Calculations on ZrRuBr₆ in P31m with LDA yield a mean atomic volume of 26.6 Å³ per atom.
With MACE-MPA-0 (machine-learned potential), we obtain for Pd₂Mg₃ in P-3m1 a mean atomic volume of 19.2 Å³ per atom.
Calculations on Ge₂Si₇C in R3m with PET-OMat-S (machine-learned potential) yield a mean atomic volume of 18.9 Å³ per atom.
With SevenNet-l3i5 (machine-learned potential), we obtain for CaInFeF₆ in P312 a mean atomic volume of 18.4 Å³ per atom.
With LDA, we obtain for KSrCO₃F in P-6m2 ((0001) biaxial strain, ε = -1%) a mean atomic volume of 14.6 Å³ per atom. When unstrained KSrCO3F (P-6m2) is measured, the volume is 16.07 Å³/atom (293 K, diffraction).
With PET-OMAD-S (machine-learned potential), we obtain for KMgRhCl₆ in P312 a mean atomic volume of 26.1 Å³ per atom.
Calculations on ordered Hg₀.₂Zn₀.₈Te in R3m (uniaxial [1-100] strain of +3%) with r2SCAN yield a mean atomic volume of 30.3 Å³ per atom.
With TM, we obtain for Si3C in P-3m1 a mean atomic volume of 14.2 Å³ per atom.
With r2SCAN, we obtain for Ca₂ThTe₃S in Amm2 a mean atomic volume of 34.9 Å³ per atom.
Calculations on ZrS in P4/nmm with LDA yield a mean atomic volume of 17.0 Å³ per atom. In the lab, it shows a volume of 19.88 Å³/atom (diffraction).
With vdW-DF-cx, we obtain for SrSn₂SbAs in C2/m a mean atomic volume of 29.7 Å³ per atom.
Calculations on L10 TaIr (uniaxial [100] strain of +1%) with PBEsol yield a mean atomic volume of 15.7 Å³ per atom. When unstrained TaIr (Pmma) is measured, the volume is 15.47 Å³/atom (diffraction).
Calculations on K₂TeBr₄I₂ in I4/m with SOGGA11 yield a mean atomic volume of 49.1 Å³ per atom.
Calculations on AgIrS₂ in R-3m with PBEsol yield a mean atomic volume of 19.2 Å³ per atom.
Calculations on Sn₃STe₅ in P3m1 with BEEF-vdW yield a mean atomic volume of 31.2 Å³ per atom.
Calculations on Nb2Co in I4/mcm (+3% biaxial strain in the (110) plane) with PBEsol yield a mean atomic volume of 15.4 Å³ per atom.
With r²SCANh, we obtain for Ag₂ZnBr₄ in I-4 a mean atomic volume of 29.5 Å³ per atom.
Calculations on Ca₄Bi₆O₁₃ in Amm2 (under an applied pressure of 15 GPa) with PBEsol yield a mean atomic volume of 13.8 Å³ per atom.
With LDA, we obtain for Ca₆SiGeO₂ in Imm2 a mean atomic volume of 19.6 Å³ per atom.
Calculations on Nb₆TiPt in Pm-3 with r2SCAN yield a mean atomic volume of 17.6 Å³ per atom.
Calculations on FePTe in P2₁/c with MACE-MPA-0 (machine-learned potential) yield a mean atomic volume of 16.1 Å³ per atom.
Calculations on Sr₂GaAuN in P4/mmm with r²SCAN+SOC yield a mean atomic volume of 22.5 Å³ per atom.
With r2SCAN, we obtain for MgYCuGa in F-43m a mean atomic volume of 19.0 Å³ per atom.
With PET-OMAD-S (machine-learned potential), we obtain for InGaAsSb in I2₁2₁2₁ a mean atomic volume of 28.3 Å³ per atom.